{"formula": "monoclinic PdNi5(100)", "sg": "C2/m, monoclinic", "case": "slab thickness = 6.2 Å", "xc": "PBE", "average distance from each atom to its closest neighbor [Å]": 2.504, "separation of the film's two opposite outermost atomic planes [Å]": 4.216, "separation of the closest pair of atoms [Å]": 2.492}
{"formula": "rhombohedral ordered Mg0.8Zn0.2O", "sg": "R-3m, rhombohedral", "xc": "LDA", "remark": "doubtful: it includes the strain energy of another functional's geometry", "formation energy from the elements [eV atom⁻¹]": -2.77}
{"formula": "tetragonal Hf3CN2(110)", "sg": "I4/mmm, tetragonal", "case": "slab thickness = 9.2 Å", "xc": "rev-vdW-DF2", "remark": "doubtful: it includes the strain energy of another functional's geometry", "E_surf [J m-2]": 1.94}
{"formula": "monoclinic ordered Ga0.25Al0.75N", "sg": "Pm, monoclinic", "measured": "Ga0.25Al0.75N (alloy, wurtzite, P63mc): band gap 5.25 eV (film, 300 K, deep-UV photoluminescence)", "xc": "LDA", "calculated maximum bandgap in the neighbourhood of the Fermi energy [eV]": 3.596, "calculated occupied-unoccupied gap [eV]": 3.596}
{"formula": "Ti2Ga", "sg": "P63/mmc", "case": "(10-10) surface, 15.5 Å film", "xc": "PET-MAD-S 1.6 (machine-learned potential)", "E_surf [J m-2]": 2.27}
{"formula": "hexagonal Li3Bi(0001)", "sg": "P63/mmc, hexagonal", "case": "slab thickness = 8.5 Å", "xc": "PBEsol", "calculated Eg (direct) [eV]": 0.971}
{"formula": "monoclinic W2MoSi6(110)", "sg": "C2/m, monoclinic", "case": "slab thickness = 8.5 Å", "xc": "PBE", "workfunction [eV]": 4.61}
{"formula": "tetragonal IrCuAl4(100)", "sg": "I422, tetragonal", "case": "slab thickness = 9.0 Å", "xc": "PBEsol", "calculated bandgap [eV]": 0.00}
{"formula": "tetragonal CoPtNi(100)", "sg": "P4/nmm, tetragonal", "case": "slab thickness = 6.6 Å", "xc": "PBEsol", "calculated bandgap [eV]": 0.00}
{"formula": "monoclinic K2TaNbO6", "sg": "C2, monoclinic", "measured": "KTa0.5Nb0.5O3 (alloy): band gap 3.6 eV", "xc": "PBE0@PBE", "calculated maximum bandgap in the neighbourhood of the Fermi energy [eV]": 4.370, "calculated occupied-unoccupied gap [eV]": 4.370}
{"formula": "CdI2-type SnSe2", "case": "2D slab, number of layers: 4", "measured": "bulk SnSe2 (CdI2 type, P-3m1): smallest direct gap 1.97 eV (single crystal, 77 K, allowed direct transitions, optical absorption edge)", "xc": "HSEsol", "calculated Eg (direct) [eV]": 1.494}
{"formula": "hexagonal Tl2VCS(11-20)", "sg": "P-6m2, hexagonal", "case": "slab thickness = 6.9 Å", "xc": "r2SCAN", "total magnetic moment per atom [μ_B/atom]": 0.20}
{"formula": "trigonal CaGaGeH(11-20)", "sg": "P3m1, trigonal", "case": "slab thickness = 8.3 Å", "xc": "revPBE", "electron affinity [eV]": 3.39}
{"formula": "cubic Li3NbTe4", "sg": "P-43m, cubic", "xc": "PBE", "bulk modulus B [GPa]": 9}
{"formula": "orthorhombic ordered In0.4Al0.6P(100)", "sg": "Imm2, orthorhombic", "case": "slab thickness = 6.0 Å", "xc": "RPBE+D3(BJ)", "calculated bandgap [eV]": 0.55}
{"formula": "trigonal ordered Ga0.375Al0.625N", "sg": "P3m1, trigonal", "case": "Si_Ga center (site 1 of 3), with 8.33% silicon", "xc": "PBEsol", "lattice parameter along the a axis [Å]": 3.139, "c-axis lattice parameter [Å]": 20.26, "average distance from the impurity site to the 4 nearest atoms [Å]": 1.782, "change in average atomic volume [%]": -0.023}